DFT results

According to PBE+D3(BJ), the Cl_{Se} defect in 2H-WSSe (#186) (1 out of 8) has a substitution energy of 0.98 eV.
According to DFT (PBE), ω-titanium has a volume of 17.1 Å³/atom. When Ti (P63/mmc) is measured, the volume is 17.66 Å³/atom (diffraction).
According to DFT (PBEsol), trigonal Ge7C (#156) has a density of states within about 0.4 eV of the Fermi level of 0.136 states/eV per atom.
At the r2SCAN meta-GGA level, monoclinic MoTi5N6 (1 0 0) (#12) (8.9 Å thick film) shows a work function of 3.22 eV.